DFT results

Crystal & Space group & System & Method & Result & experimental value \\
\hline
MgCd$_2$Hg$_3$Te$_6$ & P3m1 & - & PBEsol & formation energy -0.34 eV/atom & - \\
Hf$_2$TiSe$_6$ & C2/m & - & r²SCAN+D3(BJ) & formation energy -1.47 eV/atom & - \\
Ruddlesden-Popper Ba2ZrO4 & I4/mmm & (001) surface, 20.2 Å film & MACE-MPA-0 (machine-learned potential) & surface energy 0.58 J/m2 & - \\
Zr2O2STe & P21 & (100) surface, 11.6 Å film & HSE06@PBE & calculated direct band gap 2.349 eV & - \\
alpha-SnO & P4/nmm & sheet, 3 layers & LDA & calculated bandgap energy 0.30 eV & SnO (P4/nmm): optical gap = 4.2 eV (nanostructure, 1 layer, electron energy-loss onset) \\
InAl$_2$P$_2$As & P3m1 & - & PBEsol & Voigt–Reuss–Hill shear modulus 38.59 GPa; E$_{VRH}$ 98.84 GPa; single-crystal elastic constant C11 133.8 GPa; single-crystal elastic constant C12 49.51 GPa & - \\
L10 CoPt & - & (101) surface plane, 13.1 Å film & WC & net magnetic moment μ 1.15 μB/atom & - \\
BiSbTe3 & P2/m & sheet, 2 layers & PET-OMat-S+D3(BJ) (machine-learned potential) & cleavage energy 0.39 J/m2 & - \\